Within r²SCAN, C₄NNbTi₄ in Imm2, orthorhombic is found to have a volume per atom of 10 A^3/atom.

A15 Mo3Al in Pm-3n was studied in r²SCAN, where its volume per atom equals 15 A^3/atom.

Ba₅I₆Te₄ in P4/n, tetragonal was studied in r²SCAN+rVV10, where its volume per atom equals 40 A^3/atom.

Within r²SCAN, F₆LiNaZr in P3̄1m, trigonal is found to have a volume per atom of 12 A^3/atom.

Within r²SCAN+rVV10, BiCsIn₃ in P4/nmm, tetragonal is found to have a volume per atom of 34 A^3/atom.

Within r²SCAN, Ru₂TeY₂ in R3̄m, rhombohedral is found to have a volume per atom of 24 A^3/atom.

Nd₆O₂₅Ti₈ in C2/c, monoclinic was studied in r²SCAN, where its volume per atom equals 13 A^3/atom.

CaAgCd in Pnma was studied in r²SCAN, where its volume per atom equals 24 A^3/atom.

Within r²SCAN, Cd₂Ga₂Sr in I4/mmm, tetragonal is found to have a volume per atom of 23 A^3/atom.

AlGeTe in R3̄m, rhombohedral was studied in r²SCAN+rVV10, where its volume per atom equals 28 A^3/atom.

In experiments on Sc2Si2O7 (C2/m), the volume is 11.47 Å³/atom (diffraction). Within r²SCAN+rVV10, thortveitite (scandium disilicate) in C2/m, monoclinic is found to have a volume per atom of 11 A^3/atom.

Within r²SCAN, Co2Rh2CuB2 in Cmmm is found to have a volume per atom of 10 A^3/atom.

Li13Pb3 in R-3m was studied in r²SCAN, where its volume per atom equals 19 A^3/atom.

Experiment gives LiInS2 (Pna21) a volume of 22.43 Å³/atom (diffraction). Within r²SCAN, chalcopyrite LiInS2 in I-42d is found to have a volume per atom of 23 A^3/atom.

C₂O₂RbZr₃ in P3m1, trigonal was studied in PBEsol, where its volume per atom equals 14 A^3/atom.

Measurements on PdSrTl2 (Cmcm) find a volume of 25.20 Å³/atom (273 K, diffraction). PdSrTl₂ in Cmcm, orthorhombic was studied in r²SCAN+rVV10, where its volume per atom equals 25 A^3/atom.

Within r²SCAN+rVV10, Br₂H₄InN in P4̄m2, tetragonal is found to have a volume per atom of 16 A^3/atom.

Mg2BeBr6 in P-31m was studied in rev-vdW-DF2, where its volume per atom equals 25 A^3/atom.

niobium oxide dibromide in P2, monoclinic was studied in r²SCAN+D4, where its volume per atom equals 25 A^3/atom.

Within r²SCAN+rVV10, Tl3LaCu2Te4 in C2/m is found to have a volume per atom of 32 A^3/atom.

Experiment gives Ag2Te (P21/c) a volume of 22.61 Å³/atom (diffraction). Within HSE06, Ag2Te in Cmcm is found to have a volume per atom of 28 A^3/atom.

Within r²SCAN, Hg₂Mg₂Pd₅Zn in P4/mmm, tetragonal is found to have a volume per atom of 16 A^3/atom.

Within r²SCAN, BRu₃Ta in Pm3̄m, cubic is found to have a volume per atom of 13 A^3/atom.

ZnTlAs in P63/mmc was studied in r²SCAN, where its volume per atom equals 25 A^3/atom.

AlN₂P in P1̄, triclinic was studied in r²SCAN, where its volume per atom equals 14 A^3/atom.

Li₂P₂Ru in P4/mbm, tetragonal was studied in r²SCAN, where its volume per atom equals 14 A^3/atom.

BaBi₃Rh in I4mm, tetragonal was studied in PBE, where its volume per atom equals 31 A^3/atom.

OsPtSb₂Zr₂ in P4̄m2, tetragonal was studied in r²SCAN+rVV10, where its volume per atom equals 21 A^3/atom.

Ho7In in Fm-3m was studied in r²SCAN, where its volume per atom equals 30 A^3/atom.

Within r²SCAN+rVV10, C₄Cl₄LuY₃ in Cm, monoclinic is found to have a volume per atom of 19 A^3/atom.

Within r²SCAN, ClHOZn in Pmn2₁, orthorhombic is found to have a volume per atom of 13 A^3/atom.

CCaI₃NS in Pmn2₁, orthorhombic was studied in r²SCAN+rVV10, where its volume per atom equals 30 A^3/atom.